Computed values

Crystal; Symmetry; Case; Theory; Remark; V/N [Å^3/atom]; measured
Ba2BiSbO6; R-3; +1% biaxial strain in the (0001) plane; r2SCAN; -; 15.9; unstrained Ba2BiSbO6 (R-3): volume = 15.66 Å³/atom (diffraction)
orthorhombic YIn2AlN4; Pmm2; -; r2SCAN; -; 14.6; -
Y5Te; P4/mmm; -; r2SCAN; -; 31.1; -
Y2CoGe3; Cm; -; PET-OMat-S (machine-learned potential); -; 19.3; -
tetragonal Ba2Sc2O5; P4/mmm; at 3 GPa; rigid-ion Morse (force field); -; 15.5; -
tetragonal yttrium dicarbide; -; -; rev-vdW-DF2; -; 13.8; volume = 13.95 Å³/atom (diffraction)
orthorhombic Li2AgAuZrS4; I222; -; PBEsol; -; 21.4; -
monoclinic CaYPt2; C2; -; r2SCAN; -; 22.4; -
Ag2ScBO4; I-4; -; PBEsol; -; 11.9; -
orthorhombic LaYRhNi; Amm2; -; r2SCAN+rVV10; -; 21.5; -
monoclinic MgY4Se7; Cm; ε_[010] = +3%, uniaxial; PBEsol; -; 24.6; -
L12-ordered Fe3Pt; -; -; MEAM (force field); -; 12.6; volume = 14.49 Å³/atom (diffraction)
trigonal TaVN2; P31m; -; SevenNet-0 (machine-learned potential); -; 10.7; -
orthorhombic TaRuIrCu; Pmmm; -; r2SCAN; -; 14.2; -
cubic TiIrPdCu; F-43m; -; vdW-DF2; -; 15.5; -
tetragonal MgNiO2; I41/amd; -; MACE-MPA-0 (machine-learned potential); not the ground state; 9.6; -